crystal & symmetry & system & functional & remark & result & measured \\
\hline
monoclinic Ta$_{2}$WPtGe$_{4}$ & Pm & - & revPBE & - & DOS within ~0.4 eV of E$_{F}$ 0.627 states/eV per atom & - \\
hcp Ni & P63/mmc & - & GGA-PBE & - & DOS within ~0.2 eV of E$_{F}$ 2.088 states/eV per atom; near-E$_{F}$ spin polarization -83.39 %; largest atomic spin magnetic moment 0.620 μ_B & Ni (Fm-3m): ordered moment 0.62 μB (for Ni, neutron scattering) \\
monoclinic AlBNP & Cm & - & GGA-PBE & - & DOS within ~0.2 eV of E$_{F}$ 0.129 states/eV per atom & - \\
tetragonal HfNi$_{2}$Si$_{2}$ & I4/mmm & - & GGA-PBEsol & - & lattice parameter a 3.711 Å; lattice parameter c 9.603 Å; theoretical density 8.840 g cm⁻³; average nearest-neighbor distance 2.365 Å; min. internuclear distance 2.240 Å & - \\
rhombohedral CaPbS$_{2}$ & R$\bar{3}$m & - & GGA-PBEsol & - & lattice parameter a 4.069 Å; lattice parameter c 20.22 Å; theoretical density 5.349 g cm⁻³; average nearest-neighbor distance 2.861 Å; min. internuclear distance 2.829 Å & - \\
xenotime yttrium orthophosphate(1 1 0) surface & - & 7.3 Å film & GGA-PBEsol & - & conduction band minimum below the vacuum level 2.63 eV & - \\
orthorhombic TaNbP$_{2}$ & Pmm2 & - & PW91 & doubtful: the average over energy may be far from the value at the Fermi level itself, and can even change the other way & DOS within ~0.4 eV of E$_{F}$ 0.256 states/eV per atom & - \\
HfSSe & - & neutral S-on-Se antisite in a sheet, under +2.4% of biaxial strain in its plane, 36-atom cell & GGA-PBE & doubtful & conduction band minimum below the vacuum level 4.95 eV & - \\
hexagonal TiMoS$_{4}$ & P$\bar{6}$m2 & antimony atom occupying a sulfur lattice site (next to 3 Mo), 1 in 16 & DFT-LDA & doubtful: it includes the strain energy of another functional's geometry & ΔE$_{sub}$ 2.15 eV & - \\
monoclinic NbZrTi$_{2}$Si$_{4}$ & Pm & germanium atom occupying a silicon lattice site (site 1 of 4), 12.5% Ge & DFT-LDA & - & DOS within ~0.4 eV of E$_{F}$ 0.445 states/eV per atom & - \\
rhombohedral VS$_{2}$O$_{8}$ & R3 & neutral interstitial lithium atom, 33-atom cell & GGA-PBE & - & largest host-atom relaxation distance 0.253 Å & - \\
wurtzite aluminium antimonide(11$\bar{2}$0) surface & - & 8.7 Å film & PET-MAD-S 1.6 (machine-learned potential) & - & γ$_{surf}$ 0.60 J m-2 & - \\
TiHfCN & R3m & neutral Ti vacancy, 28-atom cell & GGA-PBEsol & - & mean outward relaxation of the nearest neighbours around the defect 0.107 Å; largest host-atom relaxation distance 0.125 Å & - \\
Pb3S2Se & P-3m1 & (11-20) surface, 4.3 Å film & GGA-PBEsol & doubtful: it includes the strain energy of another functional's geometry & γ$_{surf}$ 0.30 J m-2 & - \\
trigonal Ta$_{2}$NbC$_{3}$ & P$\bar{3}$m1 & neutral niobium-on-tantalum antisite defect, 24-atom cell & GGA-PBE & - & DOS within ~0.4 eV of E$_{F}$ 0.324 states/eV per atom & - \\
Bi1 Ge1 Sb1 Te4 & No. 160 & isolated sheet, 1 layer & PET-OMat-S (machine-learned potential) & doubtful: it includes the strain energy of another functional's geometry & E$_{f}$ -0.13 eV atom⁻¹ & - \\
CuBiOTe & P4/nmm & neutral O vacancy, 32-atom cell, from the pure elements & GGA-PBEsol & - & defect formation energy 3.12 eV & - \\
trigonal InGaP$_{2}$(11$\bar{2}$0) surface & P3m1 & 6.1 Å film & HSE06@PBE & - & IP 5.95 eV & - \\
hexagonal RuRh(11$\bar{2}$0) surface & P$\bar{6}$m2 & 5.4 Å film & GGA-PBEsol & - & work function Φ 4.68 eV & - \\
trigonal GaAl$_{2}$PAs$_{2}$(11$\bar{2}$0) surface & P3m1 & 4.0 Å film & DFT-LDA & - & calculated E$_{gap}$ 1.88 eV & - \\
AcCl3 & P63/m & Sr substituting for Ac, 25% Sr & r²SCAN & - & lattice parameter a 7.721 Å; lattice parameter c 4.535 Å; mean distance between the dopant and its 9 nearest neighbours 3.058 Å; atomic volume change ΔΩ/Ω$_{0}$ -0.419 % & - \\
In3GaSb4 & Amm2 & - & GGA-PBEsol & - & lattice parameter a 4.535 Å; b 9.103 Å; lattice parameter c 12.84 Å; theoretical density 5.647 g cm⁻³; average nearest-neighbor distance 2.740 Å; mean bond length at the Sb site for 4-fold coordination 2.783 Å & - \\
orthorhombic Sc$_{5}$InN$_{6}$ & Cmmm & carbon atom occupying a nitrogen lattice site (site 1 of 4), 1 in 12 & MACE-MPA-0 (machine-learned potential) & - & ΔE$_{sub}$ 2.99 eV & - \\
rhombohedral Cd$_{4}$HgS$_{5}$ & R3m & - & PBEsol+D3(BJ) & doubtful: it includes the strain energy of another functional's geometry & E$_{f}$ -0.61 eV atom⁻¹ & - \\
rhombohedral HfZrTiSe$_{6}$ & R3 & 2D slab, 2 layers & DFT-LDA & doubtful & DOS within ~0.2 eV of E$_{F}$ 0.148 states/eV per atom & - \\
PbF2 & P212121 & (001) surface, 16.1 Å film & GGA-PBEsol & - & IP 6.45 eV & - \\
NbV & - & (100) surface slab, about 8 Å thick, with Cr for the outermost V & DFT-LDA & - & work function Φ 3.93 eV & - \\
rhombohedral GeSb$_{2}$S$_{4}$ & R3m & neutral missing sulfur atom (site 4 of 4), 28-atom cell, from the pure elements & DFT-LDA & doubtful: it includes the strain energy of another functional's geometry & defect formation energy 1.82 eV & - \\
monoclinic elemental silicon(0 0 1) surface & C2/m & 4.7 Å film, hydrogen-capped & r²SCAN & doubtful: it includes the strain energy of another functional's geometry & excess energy per unit surface area vs. the bulk and free H$_{2}$ molecules -0.001 J m-2 & - \\
orthorhombic lithium metatitanate(0 1 0) surface & Immm & 7.9 Å film & r²SCAN & doubtful: it includes the strain energy of another functional's geometry & γ$_{surf}$ 0.61 J m-2 & - \\
rhombohedral RhPt(10$\bar{1}$0) surface & R$\bar{3}$m & 6.3 Å film & GGA-PBEsol & - & γ$_{surf}$ 2.39 J m-2 & - \\
rhombohedral perovskite BiAlO$_{3}$(11$\bar{2}$0) surface & - & 5.4 Å film & r²SCAN & - & IP 4.71 eV & - \\